DFT results

Calculations on In5SnO6(OH)6 (space group P1) with r2SCAN yield a volume of 10 Å3/atom. Calculations on Sc3ZrC3O (space group R-3m) with r2SCAN yield a volume of 13 Å3/atom. Calculations on Li16Cu32GaGe3Si12 (space group Fmmm) with r2SCAN yield a volume of 12 Å3/atom. Calculations on Cs3Hf3Ge3TaO16 (space group R3m) with r2SCANh yield a volume of 21 Å3/atom. With r2SCAN, we obtain for Li2CuGe (space group F-43m) a volume of 13 Å3/atom. With r2SCAN, we obtain for La2MoO6 (space group I4_1/acd) a volume of 15 Å3/atom. Measurements on La2MoO6 (I-42m) find a volume of 14.85 Å³/atom (diffraction). With r2SCAN, we obtain for Ga2OF4 (space group P-1) a volume of 11 Å3/atom. Calculations on Lu2O2(O2) (space group P-3m1) with r2SCAN yield a volume of 13 Å3/atom. Calculations on InPo (space group Pm-3m) with r2SCAN+rVV10 yield a volume of 30 Å3/atom. With r2SCAN, we obtain for AgPa3N4Se2 (space group R3m) a volume of 18 Å3/atom. Calculations on TaW2 (space group Fmmm) with r2SCAN yield a volume of 16 Å3/atom. With r2SCAN, we obtain for Hf24N23 (space group P31m) a volume of 12 Å3/atom.